DFT results

LDA gives Zr2Ti2CrN5 (space group Cm) (spins up-up-down) a magnetic moment per atom of 0.06 μ_B/atom.

rev-vdW-DF2 predicts that triclinic SeO2 (space group P1) has a cell volume per atom of 15.9 A^3/atom. Experiment gives SeO2 (P42/mbc) a volume of 14.58 Å³/atom (139 K, diffraction).

r²SCAN gives tetragonal V2Rh3 (space group I4/mmm) (on the lattice of V2Pd3) a ⟨dNN⟩ of 2.663 Å and a mean bond length between the Rh site and its 12 nearest neighbours of 2.733 Å.

N12 predicts that tetragonal IrNi3Cu3 (space group I4mm) has a N(E) within ~0.2 eV of EF of 1.127 states/eV per atom, a spin polarization near the Fermi level of -45.23 % and a largest atomic spin magnetic moment of 0.491 Bohr magnetons.

r²SCAN gives cubic Rb3TaTe4 (space group I-43m) (+1.2% biaxial strain in the (001) plane) a directionally averaged hole effective mass (harmonic mean) of 0.892 m0, an E_strain of 1.057 meV/atom and a direction-averaged in-plane stress σip (positive for tension) of 0.332 GPa.

PBEsol gives orthorhombic In7AlSb8 (space group Amm2) (-2% uniaxial strain along [010]) an E_strain of 2.061 meV/atom and an applied uniaxial stress (σ > 0 for tension) of -1.059 GPa.

r²SCAN predicts that tetragonal NdIrP (space group I41md) has a magnetic moment per atom of 1.04 μ_B/atom.

PBEsol predicts that monoclinic La2Cr2C3 (space group C2/m) has a cell volume per atom of 14.3 A^3/atom.

PBEsol predicts that B-Ta2O5 (+1.5% uniaxial strain along [100]) has an E_strain of 1.895 meV/atom and an applied uniaxial stress (σ > 0 for tension) of 3.732 GPa.

EAM (force field) predicts that monoclinic Co4Pd3Ni2 (space group C2/m) has a min. optical phonon freq. at Γ (imag. as negative) of 123.2 cm⁻¹.

HSE06 predicts that tetragonal ScB4Sb5 (space group I-4) has a calculated smallest valence-to-conduction band gap at the same k-point of 1.800 eV and a directionally averaged hole effective mass (harmonic mean) of 0.397 m0.

r²SCAN predicts that orthorhombic Nb2Ir5Mn (space group Amm2) has a cell volume per atom of 14.9 A^3/atom.

LDA predicts that urea (CH4N2O) (space group P-421m) has a directionally averaged hole effective mass (harmonic mean) of 3.937 m0.

SCAN predicts that rhombohedral GaBN2 (space group R3m) has a directionally averaged hole effective mass (harmonic mean) of 0.556 m0.

r²SCAN+D4 predicts that monoclinic Ga3S4 (space group C2/m) has a calculated bandgap energy of 0.00 eV.

r²SCAN predicts that orthorhombic AgCu4CoSn2 (space group Pmm2) (remark: doubtful: the cells may be in different spin or electronic states, so their differences needn't come from the stated change) has a magnetic moment per atom of 0.21 μ_B/atom.